At the r2SCAN+rVV10 level, rhombohedral ZrTlCsBr6 (space group R3) shows a V/N of 33.3 Å3/atom. At the DFT (PBEsol) level, trigonal PtPdSb2 (space group P-3m1) shows a V/N of 20.4 Å3/atom. At the r2SCAN meta-GGA level, monoclinic Cu2MgSiSeTe3 (space group Cm) (+1.5% biaxial strain parallel to (001)) shows a V/N of 26.5 Å3/atom. At the r2SCAN meta-GGA level, hexagonal RhTiGe (space group P63/mmc) shows a V/N of 14.6 Å3/atom. At the TM level, LaNbS4 (space group I41/a) shows a V/N of 24.6 Å3/atom. According to r2SCAN meta-GGA, In2ZrF6 (space group C2/m) (+1% uniaxial strain along [100]) (remark: doubtful: the cell may not be fully relaxed) has a V/N of 19.5 Å3/atom. According to r2SCAN meta-GGA, tetragonal Fe2BaSi2N (space group I4/mmm) has a V/N of 15.9 Å3/atom. At the DFT-LDA level, 3C-carborundum (space group F-43m) shows a V/N of 10.1 Å3/atom. As measured, it has a volume of 10.35 Å³/atom (diffraction). According to HSE06 hybrid DFT, trigonal AgRh (space group P-3m1) has a V/N of 15.5 Å3/atom. According to PBEsol+U, cubic TiZn6O8 (space group Fm-3m) has a V/N of 10.3 Å3/atom. At the HSE03 level, HfTiSi (space group I4/mmm) shows a V/N of 17.1 Å3/atom. According to DFT (PBEsol), tetragonal Mo5Nb2Ti (space group I4/mmm) has a V/N of 15.8 Å3/atom. According to DFT (PBEsol), Na3TaSeS3 (space group Cm) has a V/N of 28.8 Å3/atom. At the DFT (PBEsol) level, ilmenite-type ZnSnO3 (space group R-3) shows a V/N of 11.4 Å3/atom. At the HISS level, Fe6Al3VSi2 (space group Cmmm) (-0.8% uniaxial strain along [001]) shows a V/N of 10.6 Å3/atom. At the DFT (PBEsol) level, tetragonal SnNiAu (space group P4/nmm) shows a V/N of 17.0 Å3/atom. According to PET-OMat-S (machine-learned potential), orthorhombic AlGaNbTi (space group Pmmm) (+2% biaxial strain parallel to (100)) has a V/N of 16.5 Å3/atom. At the DFT (PBEsol) level, orthorhombic Rh2TaB4 (space group Immm) ([001] axis strained uniaxially by -0.75%) shows a V/N of 9.3 Å3/atom. According to PET-OMat-S (machine-learned potential), orthorhombic Cu2GeSTe2 (space group Imm2) has a V/N of 24.4 Å3/atom. At the BLYP level, tetragonal NiCo2YB (space group P4/mmm) shows a V/N of 13.0 Å3/atom. According to PBE0, Sr4Zn3HgAs4 (space group P1) has a V/N of 26.3 Å3/atom. According to PET-OMAD-S (machine-learned potential), TaTi4C5 (space group I4/m) has a V/N of 10.1 Å3/atom. According to DFT (PBEsol), orthorhombic ordered Ga0.75Al0.25As0.5Sb0.5 (space group Pmm2) (-0.8% biaxial strain parallel to (100)) has a V/N of 25.3 Å3/atom. At the DFT-LDA level, Ca2SSe (space group R-3m) (-0.75% uniaxial strain along [0001]) shows a V/N of 22.8 Å3/atom. At the PET-OMat-S (machine-learned potential) level, orthorhombic GaAlNi (space group Amm2) shows a V/N of 15.2 Å3/atom. At the r2SCAN+D3(BJ)-ATM level, cubic RuSr2H6 (space group Fm-3m) shows a V/N of 12.0 Å3/atom. As measured, it has a volume of 12.19 Å³/atom (diffraction). According to HSE12s, tetragonal ZrYSb (space group P4/nmm) has a V/N of 25.3 Å3/atom. At the PET-MAD-S 1.6 (machine-learned potential) level, tetragonal HfBaN2 (space group P4/nmm) shows a V/N of 17.9 Å3/atom. At the SOGGA level, Cu3Au-type SnNi3 shows a V/N of 12.3 Å3/atom. When it is measured, the volume is 13.03 Å³/atom (diffraction). According to MACE-MPA-0 (machine-learned potential), monoclinic sodium manganese(III) oxide (space group P2/c) has a V/N of 11.5 Å3/atom. When NaMnO2 (C2/m) is measured, the volume is 10.70 Å³/atom (diffraction). According to r2SCAN meta-GGA, TiMoCu (space group P4/nmm) has a V/N of 14.5 Å3/atom. According to HSE06 hybrid DFT, hexagonal TaHf5 (space group P-62m) has a V/N of 21.9 Å3/atom.